Within r2SCAN+U, Mn$_5$Zn$_3$O$_8$ (R$\bar{3}$m) is found to have a highest Γ-point phonon frequency without LO–TO splitting of 531 cm⁻¹, a relative contribution of the strongest band to the total infrared intensity of 58 %, an integrated intensity of the strongest infrared band of 6285 km/mol per formula unit, a summed intensity of all IR-active modes per unit volume of 64.80 km/mol per Å³ and a position of the strongest IR band of 247 cm⁻¹.
Within r²SCAN, GaY$_4$La$_2$Li$_2$ (I4/mmm) is found to have a highest Γ-point phonon frequency without LO–TO splitting of 292 cm⁻¹, a minimum optical vibrational frequency of 37 cm⁻¹ and a La vibrational wavenumber (in phase with its own images) of 63 cm⁻¹.
BaCoS$_2$O$_8$ (R$\bar{3}$) was studied in PBEsol+U, where its highest Γ-point phonon frequency without LO–TO splitting equals 1137 cm⁻¹, its position of the strongest IR band equals 1073 cm⁻¹, its relative contribution of the strongest band to the total infrared intensity equals 51 %, its integrated intensity of the strongest infrared band equals 3767 km/mol per formula unit and its summed intensity of all IR-active modes per unit volume equals 48.12 km/mol per Å³.
Within r²SCAN, Y2Zn15Ga2 (R-3m) is found to have a highest Γ-point phonon frequency without LO–TO splitting of 253 cm⁻¹, a minimum optical vibrational frequency of 69 cm⁻¹ and an Y vibrational wavenumber (in phase with its own images) of 138 cm⁻¹.
Ti$_3$N$_5$ (P4/nmm) was studied in r²SCAN, where its highest Γ-point phonon frequency without LO–TO splitting equals 2112 cm⁻¹, its minimum optical vibrational frequency equals 42 cm⁻¹ and its phonon ω$_{rms}$ equals 566 cm⁻¹.
calcium metaborate (P2$_1$/c) was studied in r²SCAN, where its highest Γ-point phonon frequency without LO–TO splitting equals 1157 cm⁻¹, its intensity of the strongest IR band in the 770–1250 cm⁻¹ region relative to the total IR intensity at all frequencies equals 12 %, its band strength A of the most intense infrared absorption within 770–1250 cm⁻¹ equals 833 km/mol per formula unit, its volume-normalized sum of IR mode intensities from 770 to 1250 cm⁻¹ equals 76.34 km/mol per Å³ and its position of the strongest infrared absorption line in the range 770 to 1250 cm⁻¹ equals 897 cm⁻¹.
Measurements on SiS2 (bulk chain structure of edge-sharing tetrahedra, Ibam) find a highest zone-centre phonon of 630 cm⁻¹ (Raman). Within r²SCAN, silicon disulfide (I$\bar{4}$3m) is found to have a highest Γ-point phonon frequency without LO–TO splitting of 568 cm⁻¹, a frequency of the most intense Raman mode in the 120–400 cm⁻¹ range of 334 cm⁻¹, a Raman efficiency of the most intense line between 120 and 400 cm⁻¹ of 621.4 10⁻⁹ per cm and steradian, a peak area of the strongest Raman mode in the 120–400 cm⁻¹ region normalized to the area of the entire spectrum of 55 % and a Raman efficiency summed over all non-longitudinal modes between 120 and 400 cm⁻¹ of 1012.9 10⁻⁹ per cm and steradian.
Ni$_3$BaP$_8$ (Cmcm) was studied in r²SCAN, where its highest Γ-point phonon frequency without LO–TO splitting equals 553 cm⁻¹, its minimum optical vibrational frequency equals 49 cm⁻¹ and its Ba vibrational wavenumber (in phase with its own images) equals 61 cm⁻¹.